DFT results

formula; space group; system; method; remark; result; expt.
CoPdNi4; Cmmm; +0.75% biaxial strain in the (001) plane; DFT-HSE06; doubtful: the cell isn't fully relaxed; "density of states within about 0.2 eV of the Fermi level 0.366 states/eV per atom; spin polarisation near the Fermi level -45.21 %; largest spin moment on one atom 2.361 μB; mean in-plane stress, positive in tension 2.291 GPa"; -
GaInZn2Ag4; Cmmm; under uniaxial strain of +1.5% in the [001] direction; PBEsol+D3(BJ); -; volume 15.9 Å³ per atom; -
ordered Ga0.4Al0.6N; R3m; -; HLE17; -; mean electron effective mass 0.26 electron masses; -
α-tellurium dioxide; P41212; -; DFT-HSE06; -; computed smallest direct gap 4.207 eV; smallest direct gap = 3.79 eV (alpha-TeO2 (paratellurite), powder, diffuse reflectance spectroscopy)
HgZn2AsI3; Pm; biaxially strained by +2.4% in the (010) plane; DFT-PBEsol; -; lowest optical phonon at the zone centre (negative if imaginary) 23.67 cm⁻¹; -
PtPdSr2Sb2; Pc; constrained to the Sr2PdPtAs2 lattice; DFT-r2SCAN; -; lowest optical phonon at the zone centre (negative if imaginary) 45.10 cm⁻¹; -
TiMo2; P4/nmm; -; DFT-PBEsol; -; computed band gap 0.00 eV; -
In6TiHfSc4; I4/mmm; -; DFT-HSE06; doubtful: the cells may be in different spin or electronic states, so their differences needn't come from the stated change; density of states within about 0.4 eV of the Fermi level 0.409 states/eV per atom; -
TiSi2-type Al2Ru; -; -; r2SCAN+rVV10; doubtful: it includes the strain energy of another functional's geometry; formation energy -0.77 eV per atom; -
HfSc2O2; Immm; -; DFT-PBEsol; -; lowest optical phonon at the zone centre (negative if imaginary) 126.2 cm⁻¹; -
2H-tungsten diselenide; -; under uniaxial strain of -3% in the [11-20] direction; PET-OMAD-S+D3(BJ) (machine-learned potential); -; "mean lattice thermal conductivity at 300 K 44.23 W/(m K); lattice thermal conductivity across the c axis at 300 K 63.52 W/(m K); lattice thermal conductivity along the c axis at 300 K 5.648 W/(m K); mean lattice thermal conductivity at 300 K with a single isotope of each element 48.69 W/(m K)"; unstrained WSe2 (P63/mmc): thermal conductivity = 2.2 W/(m K) (along c, 295 K, time-domain thermoreflectance), thermal conductivity = 40 W/(m K) (in the basal plane, 295 K, time-domain thermoreflectance), thermal conductivity = 2 W/(m K) (along c, bulk)
ordered MgSe0.75Te0.25; Cm; under uniaxial strain of +1% in the [010] direction, other dimensions fixed; DFT-PBEsol; -; "energy relative to the unstrained cell 0.518 meV/atom; uniaxial stress, positive in tension 0.638 GPa"; -